Computed values

We ran r2SCAN+rVV10 on tetragonal Al2Hg5Te8 in I-4m2 and found that its theoretical density is 6.94 g/cc, its energy above the lowest-energy combination of other phases is 4 meV per atom and its E_coh is 2.38 eV per atom.
We ran DFT (r2SCAN) on the (213) surface plane of orthorhombic AlOs2Ta5Zr4 in Amm2 and found that its γ_surf is 2.53 J m-2.
We ran r2SCAN+rVV10 on a Nb6C5(021)/LiF(100) stack and found that its shortest interatomic distance across the interface is 2.26 Å and its interface dipole is 1.30 eV.
When the Y3Ta/a-HfO2 interface is calculated with DFT (r2SCAN) (remark: a learned potential made the glass; this method failed a lab check: effective work function on HfO₂), the effective gate work function φ_m,eff is 3.41 eV.
When CaHfO3 in R-3 (partner: Ru(0001)) is calculated with r2SCAN with HSE06's edges, the electron SBH on Ru(0001) (r2SCAN, HSE06-corrected band edges) is 2.57 eV and the Φ_Bp at the Ru(0001) contact (r2SCAN, HSE06 band edges) is 4.11 eV.
We ran r2SCAN+rVV10 with HSE06 band edges on P4/nmm LaOCl(001) on Cmce LaOS(201) and found that its valence-band edge of LaOCl above that of LaOS is -2.79 eV and its conduction-band edge of LaOCl above that of LaOS is 0.304 eV.
We ran r2SCAN+rVV10 on a KF(100)/GeF2(100) stack and found that its ideal work of separation is 0.205 J m-2, its shortest interatomic distance across the interface is 1.99 Å and its interface dipole is -1.31 eV.
When cubic Ga8As7N in F-43m is calculated with DFT (r2SCAN), the theoretical density is 5.39 g/cc, the energy above the lowest-energy combination of other phases is 135 meV per atom, the E_coh is 3.32 eV per atom and the density of states at the Fermi energy is 0.06 per eV per atom.
When HfTaC2 in R-3m is calculated with DFT (r2SCAN), the theoretical density is 13.58 g/cc, the energy above the lowest-energy combination of other phases is -14 meV per atom, the E_coh is 8.32 eV per atom and the density of states at the Fermi energy is 0.27 per eV per atom. As measured, Ta0.5Hf0.5C (alloy, rock salt, Fm-3m) has a density of 13.6 g/cm³ (X-ray diffraction).
We ran r2SCAN+rVV10 on a SrHfO3(101)/Cu3NbSe4(100) stack and found that its shortest interatomic distance across the interface is 1.99 Å.
When CrB-type TaB is calculated with DFT (r2SCAN), the incompressibility is 301 GPa. In the lab, TaB (Cmcm) shows a bulk modulus of 302 GPa (compression measurement).
We ran r2SCAN+rVV10 with HSE06 band edges on the RbCl(100)/Ca4As2O(001) heterojunction and found that its valence-band edge of RbCl above that of Ca4As2O is -4.38 eV and its conduction-band edge of RbCl above that of Ca4As2O is 0.0497 eV.
We ran DFT (r2SCAN) on GaN covered by a-Ta2O5 (remark: a learned potential made the glass) and found that its insulator density is 6.86 g/cc and its optical permittivity of the dielectric is 3.91.
When Fm-3m CaF2(111) on R-3m RbPrSe2(0001) is calculated with r2SCAN+rVV10, the ideal work of separation is 0.136 J m-2, the shortest interatomic distance across the interface is 2.91 Å and the interface dipole is 0.143 eV.
We ran r2SCAN+rVV10 on an AlSb(110)/NaScO2(10-14) stack and found that its ideal work of separation is 0.513 J m-2, its shortest interatomic distance across the interface is 1.78 Å and its interface dipole is 1.59 eV.
When La2NBr in R-3m is calculated with r2SCAN+rVV10, the magnetization M is 0.00 Bohr magnetons per atom.